Computed values

With r2SCAN+rVV10, we obtain for Cu6Sn5 in C2/c a volume per atom of 17.4 Å³ per atom. In experiments on it, the volume is 17.78 Å³/atom (diffraction).
Calculations on AlAu2GeLa in P4/nmm with r²SCAN yield a volume per atom of 20.8 Å³ per atom.
Calculations on AlCuMg2S4 in I-42m with HSE06 yield a volume per atom of 20.7 Å³ per atom.
With r²SCAN, we obtain for AlV2 in Fmmm a volume per atom of 13.9 Å³ per atom.
Calculations on Sr7Cu8InO16 in I-4m2 with r2SCAN+U yield a volume per atom of 13.0 Å³ per atom.
With r2SCAN+rVV10, we obtain for ordered Cd0.5Zn0.5Se in I-42d a volume per atom of 25.2 Å³ per atom.
With r2SCAN+rVV10, we obtain for Cd2Se3Zn in Cc a volume per atom of 26.2 Å³ per atom.
Calculations on AuGaO4Zn2 in I-42m with r²SCAN yield a volume per atom of 12.7 Å³ per atom.
With HSE06, we obtain for Bi2MoO6 in Aea2 a volume per atom of 14.3 Å³ per atom. Measurements on Bi2MoO6 (Pca21) find a volume of 13.64 Å³/atom (diffraction).
With r²SCAN, we obtain for InRhSm in P-62m a volume per atom of 21.8 Å³ per atom. In experiments on it, the volume is 21.57 Å³/atom (diffraction).
Calculations on RbAg3Te2 in C2/m with r2SCAN+rVV10 yield a volume per atom of 28.2 Å³ per atom. As measured, it has a volume of 28.47 Å³/atom (diffraction).
Calculations on O8W2Zr in C2/c with HSE06 yield a volume per atom of 13.1 Å³ per atom. In the lab, O8W2Zr (P213) shows a volume of 17.44 Å³/atom (diffraction).